| crystal | space group | experimental value | functional | remark | mean atomic volume [A^3/atom] |
|---|---|---|---|---|---|
| millerite (nickel(II) sulfide) | - | volume = 14.02 Å³/atom (diffraction) | MACE-MPA-0 (machine-learned potential) | - | 13.9 |
| Al₆SbAs₅ | P31m, trigonal | - | DFT-PBEsol | - | 23.9 |
| indium antimonide-I | - | volume = 33.98 Å³/atom (diffraction) | PET-OMAD-S (machine-learned potential) | - | 34.6 |
| K₂SbNbO₆ | Fm3̄m, cubic | - | DFT-PBE | - | 13.0 |
| VTaO₄ | I4̄m2, tetragonal | - | DFT-PBEsol | - | 12.1 |
| Mg₆Te₅Se | P31m, trigonal | - | r2SCAN+D3(BJ) | - | 31.8 |
| Li₂MgZrO₄ | I4̄m2, tetragonal | - | rigid-ion Morse (force field) | - | 9.9 |
| CuAl | Pm-3m | CuAl (C2/m): volume = 14.03 Å³/atom (diffraction) | DFT (LDA) | - | 12.6 |
| yttrium tantalate | P2₁, monoclinic | YTaO4 (P2/c): volume = 12.22 Å³/atom (diffraction) | DFT-PBEsol | - | 11.7 |
| SnSiC₂ | P4̄m2, tetragonal | - | PET-MAD-S 1.6 (machine-learned potential) | - | 13.0 |
| silver | R3̄m, rhombohedral | Ag (Fm-3m): volume = 17.06 Å³/atom (diffraction) | DFT-PBEsol | - | 16.7 |
| Mg3ZnO4 | Pm-3m | - | DFT (r2SCAN) | - | 9.4 |
| Nb₂TiC₃ | Immm, orthorhombic | - | DFT-PBE | - | 10.9 |
| MgZnO₂ | P4̄m2, tetragonal | - | WC | - | 12.0 |
| TiBi₂AlO₆ | R3̄, rhombohedral | - | DFT (r2SCAN) | - | 11.6 |
| TiCuAl4 | P4/nmm | - | EAM (force field) | doubtful: it relaxed to a cell whose proportions differ from the given one's by over 8% | 19.0 |
| In₅GaAl₂P₆Sb₂ | Fmm2, orthorhombic | - | DFT (r2SCAN) | - | 25.6 |
| Pt4Pd | C2/m | - | DFT-PBE | - | 15.5 |
| Cs₃OBr | Pm3̄m, cubic | - | DFT-PBE | - | 40.8 |
| In3Ga2AsSb4 | Cm | - | DFT (LDA) | - | 30.0 |
| BiSb3Se3Te3 | Pm | - | PBE+D3(BJ) | - | 29.3 |
| 3C-gallium phosphide | - | volume = 20.24 Å³/atom (diffraction) | GFN1-xTB (tight binding) | - | 22.6 |
| selenium | C2, monoclinic | Se (P21/c): volume = 29.81 Å³/atom (299 K, diffraction) | PBE+D3(BJ) | - | 24.5 |
| AlN | F-43m | AlN (P63mc): volume = 10.43 Å³/atom (diffraction) | DFT-PBEsol | - | 10.5 |
| Ta₃CN₂ | Amm2, orthorhombic | - | DFT-PBE | - | 11.8 |
| SnPbGe₂ | Pm, monoclinic | - | DFT (r2SCAN) | - | 30.1 |
| zircon-type scandium phosphate | - | volume = 10.50 Å³/atom (diffraction) | SevenNet-0 (machine-learned potential) | - | 10.8 |
| ilmenite potassium metaantimonate | - | volume = 15.11 Å³/atom (diffraction) | DFT-PBE | - | 16.1 |
| TaVO5 | Pmn21 | TaVO5 (Pnma): volume = 16.19 Å³/atom (diffraction) | DFT-PBE | - | 13.3 |
| TaNbRu₂ | P4/mmm, tetragonal | - | DFT-PBE | - | 16.1 |
| Mg₄In₈SbAs₃ | Cm, monoclinic | - | WC | - | 25.2 |
| TiPdSi2 | Pmc21 | - | DFT (r2SCAN) | - | 14.8 |